First-principles data

Hf₄Zr₂CP₅ (Cm, No. 8) by PBE => computed bandgap energy 0.00 eV
ZrTi₃O₈ (P4̄m2, No. 115), -2.4% biaxial strain in the (001) plane by GFN1-xTB (tight binding) => computed bandgap energy 1.61 eV
L21 Co₂FeIn by LDA (VWN) => computed bandgap energy 0.00 eV
NaZn₂Ga₂ (I4/mmm, No. 139) by LDA => computed bandgap energy 0.00 eV
InGa₃Se₃S (P3m1, No. 156), +1% uniaxial strain along [0001] by PBE0 => computed bandgap energy 2.42 eV
α-CsPbBr₃, +3.6% shear strain between [110] and [001] by PBEsol => computed bandgap energy 1.37 eV
filled skutterudite LaFe₄P₁₂, +0.75% biaxial strain in the (001) plane by rev-vdW-DF2 => computed bandgap energy 0.00 eV [lab value: unstrained LaFe4P12 (LaFe4P12 type, Im-3): band gap = 0 eV (a metal, no gap)]
Pt₂AlO₄ (Fd3̄m, No. 227) by PBE => computed bandgap energy 0.00 eV
RuIrCuAl (P4mm) by PBEsol => computed bandgap energy 0.00 eV
Ag₂Cu₃Cl₄Br (R3m, No. 160) by PBE => computed bandgap energy 0.15 eV
LiBiO₃ (R3̄c, No. 167), at 5 GPa by PBE0@PBE => computed bandgap energy 2.68 eV [lab value: LiBiO3 (Pccn) at ambient pressure: band gap = 1.63 eV]
GeSiO₄ (I4̄, No. 82) by r2SCAN => computed bandgap energy 5.25 eV
In₂GaPAs₂ (Cm, No. 8) by PBEsol (remark: doubtful: the gap is so narrow that the bands may be crossed or inverted) => computed bandgap energy 0.09 eV
Cs₂Pb₂Cl₃Br₃ (P4̄m2, No. 115) by PBEsol => computed bandgap energy 1.85 eV [lab value: CsPbBr1.5Cl1.5 (alloy, Pnma): band gap = 2.72 eV]
AlBN₂ (P3m1, No. 156), -3% biaxial strain in the (0001) plane by HSE06 => computed bandgap energy 4.97 eV
Ga3AlN4 (Cm) by HSE06@PBE => computed bandgap energy 3.75 eV [lab value: Al0.25Ga0.75N (alloy): optical gap = 4.2 eV (film, nanostructure, 10 K, approximate absorption edge, waveguide layer in GaN quantum dot heterostructure, photoluminescence excitation)]